First-principles data

Formula	Symmetry	System	Theory	Volume [Å³/atom]	experimental value
Co2VO5	Cc	-	r²SCAN+U	10	-
Mg2Sc3ZrON5	Pm	-	r2SCAN meta-GGA	11	-
Sr3SnOSe4	Immm	-	r2SCAN meta-GGA	26	-
Cu4V3O8	R3	-	r²SCAN+U	11	-
Mn2Pd	Cmcm	-	r2SCAN meta-GGA	15	-
YZr3C2O2	R-3m	-	r2SCAN meta-GGA	13	-
ordered Mg3Sb0.5As1.5	Ia-3	-	r²SCANh	25	-
Zr(HPO4)F2	P2	-	r²SCAN+rVV10	11	-
In2Ta2O5	P2_1/c	without spin polarization	r2SCAN meta-GGA	17	-
Ni4V4SbTe7	Pm	-	r²SCAN+rVV10	22	-
Ni5O5·H2O	P-1	-	r²SCAN+U+rVV10	9	-
Cr2Ge	I4/mcm	-	r2SCAN meta-GGA	15	-
Sr2TiSiO6	P2_12_12_1	-	r2SCAN meta-GGA	14	-
VMo2Ge2	P4/mbm	-	r2SCAN meta-GGA	15	-
Ca3NiSi6	R3m	-	r2SCAN meta-GGA	20	-
Ag2HfIrO5	P1	-	r2SCAN meta-GGA	13	-
ScTi4P5	P-3m1	-	r²SCAN+rVV10	16	-
Ti5Ge	P63/mmc	-	r2SCAN meta-GGA	17	-
Fe2Co3Sb	P-3m1	-	r2SCAN meta-GGA	13	-
InGeO	P4_2/mcm	-	r²SCAN+rVV10	20	-
NbSn2Bi	P4/nmm	-	r²SCAN+rVV10	28	-
lanthanum metaborate	C2/c	-	r²SCAN+rVV10	10	volume = 10.53 Å³/atom (diffraction)
RuSiO6	P-1	-	r²SCAN+rVV10	14	-
Ca3La3(BO3)5	P63mc	-	r²SCAN0	12	volume = 11.81 Å³/atom (293 K, diffraction)
cuprous ferrite	P4_2/mmc	-	HSE06 hybrid DFT	14	CuFeO2 (R-3m): volume = 11.41 Å³/atom (diffraction)
CoWO3(CO3)	P2_1/c	-	r²SCAN+U+rVV10	10	-
Co2ZnAl	Fm-3m	-	r2SCAN meta-GGA	11	-
Li5AsO	C2/m	-	r²SCAN+rVV10	12	-
Ti3O3N	Pm-3m	-	r2SCAN meta-GGA	10	-
Na2AlIO6	Fm-3m	-	r²SCAN+rVV10	10	-
Au2HfO5	P1	-	r2SCAN meta-GGA	13	-
Ru7Si8	Pm-3m	-	r2SCAN meta-GGA	13	-